The (10-10) surface of AuCuSn2 (P-3m1) (11.2 Å film) was studied in rev-vdW-DF2, where its work function equals 4.46 eV. Within HSEsol, MoCrO5S (Pm) is found to have a theoretical electronic band gap of 2.16 eV. A Ti(Hf) center in HfNbCN (R3m) (site fraction 1/7) was studied in DFT (LDA), where its electronic density of states near the Fermi level (within about 0.4 eV) equals 0.311 states/eV per atom. Within SevenNet-l3i5 (machine-learned potential), YScInN3 (I4mm) is found to have a cell volume per atom of 13.2 Å³/atom. Within DFT-r2SCAN, a neutral V(Si) center (site 2 of 2) in HfSnGe2Si2N8 (P1) (28 atoms per supercell) is found to have a theoretical widest band gap in the vicinity of the Fermi level of 0.662 eV and a theoretical ε(lowest unoccupied) − ε(highest occupied) of 0.662 eV. Ti3Co3Si2Ge (P-6) was studied in DFT-PBE, where its ΔH_f equals -0.73 eV per atom. Within DFT-PBEsol, N substituting for O (site 6 of 6) in W3MoO12 (P4) (1 in 24) (remark: doubtful) is found to have a maximum atom-resolved spin moment of 0.219 μ_B. A Ge(Al) center in Pt3Al (I4/mcm) (site fraction 1/8) was studied in DFT-r2SCAN, where its electronic density of states near the Fermi level (within about 0.4 eV) equals 0.478 states/eV per atom. Within DFT-PBEsol, B2 CoAl is found to have a cell volume per atom of 11.2 Å³/atom. Within MACE-MPA-0 (machine-learned potential), NbMnGe4 (C2/m) is found to have a compression modulus of 91 GPa. Within DFT-PBE, YLuCl6 (C2) (remark: doubtful: it includes the strain energy of another functional's geometry) is found to have a ΔH_f of -2.42 eV per atom. The (001) face of ordered Si0.5Ge0.5 (Pmma) (5.5 Å thick hydrogen-passivated film) was studied in DFT-PBEsol, where its theoretical lowest direct band-gap energy E_dir equals 1.792 eV. Ru2Rh (C2/m) was studied in DFT-r2SCAN, where its ΔH_f equals 0.00 eV per atom. FeNi3 (Fm-3m) was studied in DFT (LDA), where its cell volume per atom equals 10.3 Å³/atom. Experimentally, FeNi3 (Pm-3m) has a volume of 11.14 Å³/atom (diffraction). A neutral Te(Cr) center in a sheet of GeCrTe3 (30-atom cell, chemical potentials of the pure elements) was studied in DFT-PBEsol, where its ΔE_f equals 1.08 eV. Within DFT-PBEsol, the (110) face of MoReS2Te2 (Imm2) (thickness t = 10.0 Å) is found to have an E_vac − E_CBM of 4.56 eV. Within DFT-PBE, the (11-20) surface of HfZrN2 (P-6m2) (9.4 Å film) is found to have an electronic density of states near the Fermi level (within about 0.2 eV) of 0.493 states/eV per atom. Within DFT-PBEsol, AlBiFe2O6 (R3) is found to have a theoretical widest band gap in the vicinity of the Fermi level of 0.412 eV and a theoretical ε(lowest unoccupied) − ε(highest occupied) of 0.412 eV. Within DFT-PBE, the (10-10) surface of hcp Fe (P63/mmc) (8.5 Å film) (remark: doubtful) is found to have a surface energy of 3.26 J/m². In experiments on Fe (phase not stated), the mean surface energy is 2 J/m² (at elevated temperature). Within DFT-PBEsol, CuAu-ordered In0.5Ga0.5P (P-4m2) is found to have a cell length a of 3.990 Å and a unit cell dimension c of 5.689 Å. Within DFT-PBE, the (110) surface of MgZrRuGa (F-43m) (9.1 Å film) is found to have a work function of 3.53 eV. Within LAK, CsTaTe3 (P6_3/mmc) is found to have an electronic density of states near the Fermi level (within about 0.4 eV) of 0.322 states/eV per atom. A neutral Bi(Sb) center in a sheet of Bi2Sb2SeTe5 (20 atoms per supercell) was studied in PW91, where its ionization energy equals 5.19 eV. A N(O) center (site 2 of 4) in Ag2PdP2O7 (C2/c) (site fraction 1/14) was studied in DFT-PBE (remark: doubtful), where its substitution energy E_sub equals 3.96 eV.